Computed values

K2SiP2 in Ibam
functional: r2SCAN+D3(BJ)
lowest optical phonon at the zone centre (negative if imaginary): 89.29 cm⁻¹
mean electronic relative permittivity: 5.042
long-wavelength refractive index (mean over directions): 2.245

rock-salt CaO in Fm-3m, +3% shear strain between [110] and [001]
functional: DFT-r2SCAN
remark: without LO-TO splitting
highest zone-center phonon: 293 cm-1
lab value: unstrained CaO (Fm-3m): highest zone-centre phonon 295 cm⁻¹ (infrared dielectric response)

TaNbN in P4/nmm
functional: DFT (LDA)
volume: 12.5 Å³/atom

ordered CuS0.5Te0.5 in R3m
functional: DFT-r2SCAN
density: 5.758 g/cm³
mean distance to the nearest neighbour: 2.295 Å
lattice constant a: 3.813 Å
lattice constant c: 19.70 Å
mean distance from the Cu site to its 4 nearest neighbours: 2.396 Å

YScCuNi in F-43m, on the lattice of YScIrNi
functional: DFT-HSE06
magnetic moment: 0.01 μB/atom

Na2LiInBr6 in R3
functional: HSE06+BSE
binding energy of the lowest direct exciton: 1.218 eV
energy of the lowest bright exciton: 3.214 eV
refractive index at 589 nm with excitons: 2.021

SrLaGe4 in I-4m2
functional: HISS
computed band gap: 0.00 eV

GaAl3SbAs3 in R3m
functional: PET-OMAD-S (machine-learned potential)
lowest optical phonon at the zone centre (negative if imaginary): 43.48 cm⁻¹